First-principles data

With HSE03, we obtain for Ca_Ga⁰ in BaCaPt2Ga2 (P-3m1, No. 164) (24-atom cell) a density of states within about 0.4 eV of the Fermi level of 0.522 states/eV per atom.
Calculations on La2RuRh3Si2P2 (C2) with MACE-MPA-0 (machine-learned potential) yield a shear modulus (Hill average) of 66.09 GPa, a Young's modulus (Hill average) of 168.0 GPa, a highest zone-centre vibration of the computed cell of 315.4 cm⁻¹, an energy of mixing from LaRu2SiP and LaRh2SiP in the I4mm structure of -7.126 meV/atom, a Poisson's ratio (Hill average) of 0.271 and a longitudinal speed of sound in a polycrystal of 5.203 km/s.
With HSE06 hybrid DFT, we obtain for Sc3NO3(010) (P21/m, No. 11) (6.3 Å film) an ionization potential of 5.68 eV.
Calculations on Ti3Ni2(110) (P4/mmm, No. 123) (6.3 Å film) with HSE06 hybrid DFT yield a calculated band gap of 0.00 eV.
With r2SCAN meta-GGA, we obtain for Fr3KBr4 (Cmmm, No. 65) a shear modulus (Hill average) of 5.45 GPa, a Young's modulus (Hill average) of 14.25 GPa, a Poisson's ratio (Hill average) of 0.308, a longitudinal speed of sound in a polycrystal of 2.101 km/s, a transverse speed of sound in a polycrystal of 1.107 km/s and an elastic Debye temperature of 101.4 K.
With r2SCAN meta-GGA, we obtain for Au substituting for Ru (site 8 of 9) in Ru9Ir7 (P3m1) (3.7% Au) a density of states within about 0.4 eV of the Fermi level of 0.917 states/eV per atom.
With MACE-MPA-0 (machine-learned potential), we obtain for V4FeS4 (I4/m, No. 87) a shear modulus (Hill average) of 47.05 GPa, a Young's modulus (Hill average) of 125.7 GPa, an elastic constant C11 of 190.6 GPa, an elastic constant C12 of 101.4 GPa, an elastic constant C13 of 88.88 GPa and an elastic constant C33 of 208.5 GPa.
Calculations on the (100) surface of Ni2ZrGe2 (P4/nmm) (7.6 Å film) with r²SCAN+rVV10 yield a density of states within about 0.2 eV of the Fermi level of 0.666 states/eV per atom.
With DFT (PBEsol), we obtain for thortveitite (scandium disilicate) (C2/m, No. 12) a density of 3.387 g/cm³, a mean distance to the nearest neighbour of 1.715 Å, a lattice constant a of 6.487 Å, a lattice constant b of 8.502 Å, a lattice constant c of 4.702 Å and a β of the conventional cell of 102.6 °. In experiments on it, the density is 3.39 g/cm³ and a = 6.505, b = 8.501, c = 4.68 Å (295 K, powder X-ray diffraction, on the paper's own axes).
Calculations on a neutral Zn vacancy (site 3 of 3) in Mg2Zn3Se3Te2 (Cm) (30-atom cell, from the pure elements) with PBEsol+D3(BJ) (remark: doubtful: it includes the strain energy of another functional's geometry) yield a formation energy of 2.89 eV.
With HSE12, we obtain for Co_Cu in AgCuAl6 (Fm-3m, No. 225) (1 in 4) a density of states within about 0.4 eV of the Fermi level of 0.320 states/eV per atom.
Calculations on Zr_Ti in TiV5W2 (I4/mmm, No. 139) (1 in 4) with r²SCAN+SOC yield a substitution energy of 0.83 eV.